When NiRbAsF6 (space group No. 143) (on the lattice of RbNiSbF6) is calculated with r2SCAN, the net magnetic moment μ is 0.22 μB per atom. We ran PBEsol on Rb2HI (space group No. 123) and found that its θ_D^el is 136.3 K. When wurtzite ZnO (-1% uniaxial strain along [11-20]) is calculated with PBEsol, the lowest Γ-point phonon frequency excluding acoustic modes (imaginary reported as negative) is 87.00 cm^-1, the orientation-averaged phonon thermal conductivity at room temperature is 46.24 W/m-K, the in-plane (⊥ c) lattice thermal conductivity at room temperature is 44.20 W/m-K, the c-axis lattice thermal conductivity at room temperature is 50.32 W/m-K and the isotropic average of the lattice thermal conductivity tensor at room temperature in the absence of isotopic disorder is 51.25 W/m-K. In the lab, unstrained ZnO (P63mc) shows a thermal conductivity of 60 W/(m K) (300 K) and a thermal conductivity of 55 W/(m K) (along c, 295 K, time-domain thermoreflectance). In the lab, unstrained ZnO (wurtzite, P63mc) shows a thermal conductivity of 60 W/(m K) (in the basal plane). When LuSc3N4 (lutetium scandium nitride) (space group No. 123) is calculated with PBEsol, the elastic stiffness constant C33 is 423.5 GPa, the elastic stiffness constant C44 is 162.0 GPa, the Poisson's ratio (Voigt–Reuss–Hill average) is 0.187, the longitudinal sound speed in the polycrystalline material is 8.018 km s⁻¹, the transverse elastic wave velocity in the polycrystal is 4.975 km s⁻¹ and the θ_D^el is 719.8 K. We ran vdW-DF-cx on PoGa2S4 (space group No. 87) (+2.4% biaxial strain in the (001) plane) and found that its calculated band gap is 1.57 eV. We ran PBEsol on RbBrF6 (space group No. 166) (+1.5% biaxial strain in the (10-10) plane) and found that its elastic strain energy is 0.579 meV/atom and its avg. in-plane stress (+ = tension) is 0.355 GPa. We ran CHGNet 0.3.0 (machine-learned potential) on the Nb-Ag-Co-Ni compound NbAgCo3Ni (space group No. 160) and found that its lowest Γ-point phonon frequency excluding acoustic modes (imaginary reported as negative) is -83.62 cm^-1. We ran PBEsol on the Mg-Cu-In compound Mg2Cu3In (space group No. 65) and found that its density ρ is 6.386 g/cm3, its mean nearest-neighbor separation is 2.687 angstrom, its lattice parameter along the a axis is 4.286 angstrom, its b is 12.84 angstrom, its lattice constant c is 3.347 angstrom and its average nearest-neighbor distance at the 8-coordinate Cu site is 2.718 angstrom. When MgCa4Te4S (space group No. 71) is calculated with HISS, the calculated band gap is 2.78 eV. When Pb2MgS3 (lead magnesium sulfide) (space group No. 164) is calculated with r2SCAN, the average volume per atom is 23.6 Å³/atom. We ran PBEsol on ZrTi3C4 (zirconium titanium carbide) (space group No. 139) and found that its formation enthalpy is -0.86 eV/atom. When CdKSbI5Br (space group No. 1) is calculated with PBEsol, the density ρ is 4.420 g/cm3, the mean nearest-neighbor separation is 2.936 angstrom, the lattice parameter along the a axis is 7.504 angstrom, the b is 7.506 angstrom, the lattice constant c is 7.507 angstrom and the average nearest-neighbor distance at the 2-coordinate I site is 2.986 angstrom. We ran WC on GeS2 (space group No. 58) and found that its calculated band gap is 0.20 eV. Experiment gives GeS2 (amorphous, glass) an optical gap of 3.2 eV (approximate). We ran r2SCAN+D3(BJ) on LiS8 (lithium sulfide) (space group No. 12) and found that its average volume per atom is 20.6 Å³/atom. We ran B3PW91 on KScSe2 (space group R-3m) and found that its calculated minimum direct band gap is 3.431 eV. When TiCdLiNaO4 (space group No. 82) is calculated with HSE06, the calculated band gap is 4.45 eV.